DFT results

Within PBEsol, ordered GaSb0.75P0.25 (P-43m, #215) (+0.5% biaxial strain in the (001) plane) is found to have a calculated band gap of 0.00 eV. Within PBEsol, Ti2La2O5S (P4/mmm, #123) is found to have a calculated band gap of 0.00 eV. Sn3PO4F3 (R3, #146) (-1% biaxial strain in the (0001) plane) was studied in HSE06@PBE, where its calculated band gap equals 4.84 eV. As measured, unstrained Sn3PO4F3 (R3) has a band gap of 4.31 eV (powder, 295 K, diffuse reflectance). paraguanajuatite (bismuth(III) selenide) was studied in GW (G0W0@PBE), where its calculated band gap equals 0.41 eV. As measured, it has a band gap of 0.2 eV (trigonal layered, optical measurement). Within LDA, SnGe2S3 (I4/mmm, #139) is found to have a calculated band gap of 0.00 eV. Within PBEsol, ordered Mg0.25Zn0.75O (Pmm2, #25) is found to have a calculated band gap of 1.14 eV. As measured, Mg0.25Zn0.75O (alloy, P63mc) has a band gap of 3.83 eV (film, optical absorption). Within HSE06, HfLi4CO6 (C2, #5) (at 16 GPa) is found to have a calculated band gap of 6.22 eV. Within r2SCAN, tungsten(VI) oxide (Cmcm, #63) (-3% uniaxial strain along [100], other dimensions held) is found to have a calculated band gap of 1.53 eV. Experiment gives unstrained WO3 (monoclinic, P21/c) a band gap of 2.8 eV.